| Compound | Symmetry | System | experiment | Theory | Result |
|---|---|---|---|---|---|
| HfTi3Pd2 | P4mm | neutral Hf-on-Ti antisite (site 1 of 3), 24-atom cell | - | r2SCAN+rVV10 | density of states within about 0.4 eV of the Fermi level 0.667 states/eV per atom |
| ZrSe2 | R-3m | two-dimensional crystal, 4 layers | ZrSe2 (P-3m1): ionisation energy = 6.12 eV (single crystal, (001) face, photoemission) | HSE06+D3 | ionization energy 6.15 eV |
| MgAg14Al | Amm2 | neutral Ag vacancy (site 2 of 7), 32-atom cell, from the pure elements | - | PET-OMAD-S (machine-learned potential) | formation energy 0.97 eV |
| CoNi7 | P-6m2 | copper substituting for nickel (site 1 of 3), 1 in 21 | - | r²SCAN | density of states within about 0.4 eV of the Fermi level 1.257 states/eV per atom; spin polarisation near the Fermi level -77.49 %; net spin moment of the cell 20.13 μB; largest spin moment on one atom 2.060 μB |